Computed values

MS-PBEl gives Mn2LaGeSi (I4mm) a volume of 17.6 Å³/atom. r2SCAN gives Zn2MnSrBaAs2O2 (I4mm) (+0.5% isotropic strain within the (001) plane) a net moment of 0.54 μB/atom. BEEF-vdW predicts that Sn4Ir2Mn (R-3m) (same cell size and shape as MnIr2Al4) has a density of states within about 0.2 eV of the Fermi level of 0.273 states/eV per atom. PBEsol gives Pt2VLi (P4/mmm) a density of states within about 0.2 eV of the Fermi level of 0.691 states/eV per atom, a mean Fermi velocity of 4.593 10⁵ m/s, a shear modulus (Hill average) of 86.30 GPa, a Young's modulus (Hill average) of 211.7 GPa, an elastic constant C11 of 350.6 GPa and an elastic constant C12 of 71.56 GPa. r2SCAN gives Sr2Ag2MgO2Se2 (I4/mmm) a density of 6.044 g/cm³, a mean distance to the nearest neighbour of 2.498 Å, a lattice constant a of 4.122 Å, a lattice constant c of 19.57 Å and a mean distance from the Mg site to its 4 nearest neighbours of 2.061 Å. PBEsol gives Pd8NbTi (P4/m) a volume of 14.8 Å³/atom. r2SCAN predicts that Sn2Co (I4/mcm) (-0.8% isotropic strain within the (100) plane) has a density of states within about 0.2 eV of the Fermi level of 0.437 states/eV per atom, an energy relative to the unstrained cell of 1.854 meV/atom and a mean in-plane stress, positive in tension of -2.107 GPa. HSE06 gives GaZnFe2 (I4/mmm) (remark: doubtful: it includes the strain energy of another functional's geometry) an energy of formation of 0.00 eV/atom. r2SCAN predicts that Al3AgNiCo (P4mm) has a theoretical band gap of 0.00 eV. r2SCAN predicts that Sn4Rh (P3_121) (external pressure of 0.5 GPa) has a density of states within about 0.4 eV of the Fermi level of 0.284 states/eV per atom. HSE06 gives SnTi2 (P6_3/mmc) (-3% [11-20] uniaxial strain) a volume of 17.7 Å³/atom. Measurements on unstrained SnTi2 (P63/mmc) find a volume of 17.81 Å³/atom (diffraction). r2SCAN predicts that Al4Ga2N3As3 (Cm) has a density of states within about 0.4 eV of the Fermi level of 0.071 states/eV per atom. r2SCAN gives GaIn3Te4 (Pmmm) a lattice constant a of 4.363 Å, a lattice constant b of 6.143 Å, a lattice constant c of 8.704 Å, a density of 6.582 g/cm³, a mean distance to the nearest neighbour of 3.063 Å and a shortest distance from Te to its first shell of neighbours of 3.059 Å. rVV10 predicts that Cu5AgNi (R3m) (+2% isotropic strain within the (0001) plane) has a density of states within about 0.2 eV of the Fermi level of 0.446 states/eV per atom. r2SCAN predicts that Bi2PtNiO8 (P2/m) (remark: doubtful: the average over energy may be far from the value at the Fermi level itself, and can even change the other way) has a density of states within about 0.4 eV of the Fermi level of 0.206 states/eV per atom. LDA gives WLi2S4 (I-42m) (remark: doubtful: it relaxed to a cell whose proportions differ from the given one's by over 8%) an elastic constant C44 of 11.29 GPa and a Poisson's ratio (Hill average) of 0.299. HSE06 predicts that TiHfYKO6 (F-43m) (external pressure of 8 GPa) has a mean electron mass of 0.49 m_e. PET-OMAD-S (machine-learned potential) gives GeSnSTe (P2_1/m) (remark: without LO-TO splitting) a top optical phonon of 211 cm-1. MACE-MPA-0 (machine-learned potential) gives KNdO2 (R-3m) (+1.5% biaxial strain in the (10-10) plane) a volume of 18.8 Å³/atom. HSE06 predicts that Ni2PtCo3W2 (Pmm2) (+1.5% [001] uniaxial strain) has a density of states within about 0.2 eV of the Fermi level of 0.436 states/eV per atom, an energy relative to the unstrained cell of 1.653 meV/atom and a uniaxial stress, positive in tension of 2.799 GPa. PBEsol gives TiCaCl6 (R-3) an energy of formation of -1.90 eV/atom. r2SCAN gives Hf2MnCo3 (P63/mmc) (remark: not the ground state) a volume of 14.0 Å³/atom. PBEsol gives Ag4AuIn3 (P2/m) a density of states within about 0.2 eV of the Fermi level of 0.284 states/eV per atom. r2SCAN-L predicts that Mg2Hg2S3Te (R3m) (remark: doubtful: the gap is so narrow that the bands may be crossed or inverted) has a theoretical smallest direct gap of 0.060 eV.